{"formula": "elpasolite Cs2NaInBr6", "xc": "r²SCAN", "volume [Å³/atom]": 34.9}
{"formula": "monoclinic NiP2", "sg": "C2/c", "case": "+3% biaxial strain in the (010) plane, other dimensions held", "expt.": "unstrained NiP2 (C2/c): optical gap 0.73 eV (298 K)", "xc": "DFT-LDA", "calculated smallest direct gap [eV]": 0.453}
{"formula": "monoclinic Ag2CO3", "case": "-1.5% (010) biaxial strain", "xc": "r²SCAN", "remark": "without LO-TO splitting", "highest zone-center phonon [cm-1]": 1516}
{"formula": "triclinic Tl3Ga3SeS2Te3", "sg": "No. 1", "xc": "r2SCAN+D3(BJ)", "bulk modulus [GPa]": 18}
{"formula": "orthorhombic TaIr", "sg": "No. 63", "expt.": "TaIr (Pmma): volume 15.47 Å³/atom (diffraction)", "xc": "BEEF-vdW", "volume [Å³/atom]": 16.7}
{"formula": "MgCd3STe3", "sg": "Pm", "xc": "r²SCAN", "lowest optical phonon at the zone centre (negative if imaginary) [cm⁻¹]": 28.88}
{"formula": "orthorhombic Mg2PdO4", "sg": "No. 65", "xc": "r2SCAN+D3(BJ)", "formation energy [eV/atom]": -1.98}
{"formula": "ZnGa2Te4", "sg": "P-42m", "expt.": "ZnGa2Te4 (defect chalcopyrite, I-4): band gap 1.35 eV (298 K)", "xc": "r2SCAN50", "calculated smallest direct gap [eV]": 3.617}
{"formula": "rhombohedral Eu2CuZn", "sg": "No. 160", "xc": "optPBE-vdW", "magnetic moment [μB/atom]": 3.67}
{"formula": "orthorhombic Na3VS2Se2", "sg": "No. 42", "xc": "PET-OMAD-S (machine-learned potential)", "remark": "without LO-TO splitting", "highest zone-center phonon [cm-1]": 471}
{"formula": "tetragonal Li2ScBS4", "sg": "No. 82", "xc": "r²SCAN", "electron effective mass [m_e]": 1.09}
{"formula": "CsScSe2", "sg": "R-3m", "xc": "DFT-LDA", "remark": "doubtful: it includes the strain energy of another functional's geometry", "formation energy [eV/atom]": -1.63}